| compound | symmetry | system | experiment | method | remark | result |
|---|---|---|---|---|---|---|
| intermetallic Na2Zn | I4/mcm, no. 140 | fixed Na2Au cell | - | WC | doubtful | mean density of states in a window of roughly ±0.2 eV centred on EF 0.401 states/eV per atom |
| Lu2VCrO6 (lutetium vanadium chromium oxide) | P4/mmm, no. 123 | - | - | DFT-PBE | - | mean density of states in a window of roughly ±0.2 eV centred on EF 0.319 states/eV per atom; maximum site-projected spin moment 2.540 μ_B |
| WReO6 (tungsten rhenium oxide) | P4/mmm, no. 123 | under 12 GPa pressure | - | DFT (r2SCAN) | - | mean density of states in a window of roughly ±0.2 eV centred on EF 0.153 states/eV per atom |
| intermetallic Ti2CuAl | P4/mmm, no. 123 | +1% (001) biaxial strain, out-of-plane dimension fixed | - | DFT (r2SCAN) | - | mean density of states in a window of roughly ±0.2 eV centred on EF 0.949 states/eV per atom |
| C1 Hf1 N4 Ti4 | R3m, no. 160 | biaxial ε∥ = -2.25%, (0001) plane | - | r2SCAN+SOC | - | mean density of states in a window of roughly ±0.2 eV centred on EF 0.346 states/eV per atom; energy difference ΔE with respect to the unstrained lattice 18.26 meV/atom; average in-plane stress (tensile positive) -13.14 GPa |
| body-centered cubic Li | - | - | shear modulus = 4.24 GPa, Young's modulus = 10.7 GPa (298 K, Hill average of elastic constants measured by nanoindentation), C11 = 13.5 GPa (bcc, 298 K), C12 = 11.44 GPa (bcc, single crystal, 298 K) | DFT-PBEsol | - | mean density of states in a window of roughly ±0.2 eV centred on EF 0.481 states/eV per atom; Fermi-surface average of vF 8.341 10⁵ m/s; arithmetic mean of the Voigt and Reuss shear moduli 4.16 GPa; Young's modulus E in the Hill approximation 11.32 GPa; elastic stiffness constant C11 14.45 GPa; elastic stiffness constant C12 13.02 GPa |
| PtMn | R-3m | - | PtMn (P4/mmm): ordered moment = 4.3 μB (for Mn, neutron diffraction) | LDA (VWN) | not the ground state | mean density of states in a window of roughly ±0.2 eV centred on EF 1.197 states/eV per atom; Fermi-surface average of vF 3.321 10⁵ m/s; electron spin polarization in an energy window around EF 13.98 %; maximum site-projected spin moment 3.417 μ_B |
| Pb5C3Ge2 | P3m1 | - | - | rev-vdW-DF2 | - | mean density of states in a window of roughly ±0.2 eV centred on EF 0.293 states/eV per atom |
| Ta2NbSi6 (tantalum niobium silicide) | C222, no. 21 | - | - | rSCAN | - | mean density of states in a window of roughly ±0.2 eV centred on EF 0.346 states/eV per atom |
| CuGaS2 (copper gallium sulfide) | P4/mmm, no. 123 | uniaxially strained by -2.4% along [001], zero transverse strain | - | LDA (VWN) | - | mean density of states in a window of roughly ±0.2 eV centred on EF 0.358 states/eV per atom; Fermi-surface average of vF 7.239 10⁵ m/s |
| intermetallic Al2Mo | P-3m1, no. 164 | - | - | DFT-PBEsol | - | mean density of states in a window of roughly ±0.2 eV centred on EF 0.567 states/eV per atom; Fermi-surface average of vF 4.277 10⁵ m/s |
| Au | Im-3m, no. 229 | - | Au (Fm-3m): shear modulus = 27 GPa (polycrystal, pure, annealed), Young's modulus = 81 GPa (hard); Au (phase not stated): Poisson's ratio = 0.42 (298 K, 99.8% purity) | DFT-PBE | - | mean density of states in a window of roughly ±0.2 eV centred on EF 0.292 states/eV per atom; Fermi-surface average of vF 13.73 10⁵ m/s; energy relative to the face-centred cubic (fcc) structure 20.61 meV/atom; arithmetic mean of the Voigt and Reuss shear moduli 22.79 GPa; Young's modulus E in the Hill approximation 64.98 GPa; Hill-averaged Poisson ratio 0.425 |
| β-tin Si | - | - | Si (Fd-3m): shear modulus = 68.1 GPa (treated as isotropic solid); Si (phase not stated): Young's modulus = 160 GPa (polycrystal, microscale structure) | DFT-PBE | - | mean density of states in a window of roughly ±0.2 eV centred on EF 0.361 states/eV per atom; Fermi-surface average of vF 12.46 10⁵ m/s; arithmetic mean of the Voigt and Reuss shear moduli 51.35 GPa; Young's modulus E in the Hill approximation 132.8 GPa; relative energy (diamond lattice taken as zero) 289.6 meV/atom |
| Cr3RuAs4 | P2/m | - | - | DFT-PBEsol | - | mean density of states in a window of roughly ±0.2 eV centred on EF 0.627 states/eV per atom; electron spin polarization in an energy window around EF 9.61 %; maximum site-projected spin moment 2.447 μ_B |
| C2 N2 Ta3 W1 | Cm, no. 8 | biaxial ε∥ = +2.4%, (100) plane | - | DFT-PBE | - | mean density of states in a window of roughly ±0.2 eV centred on EF 0.417 states/eV per atom; energy difference ΔE with respect to the unstrained lattice 28.61 meV/atom; average in-plane stress (tensile positive) 16.68 GPa |
| antiperovskite Mn3AlN | Pm-3m | - | - | DFT-PBEsol | - | mean density of states in a window of roughly ±0.2 eV centred on EF 0.630 states/eV per atom; electron spin polarization in an energy window around EF -27.95 %; maximum site-projected spin moment 0.851 μ_B |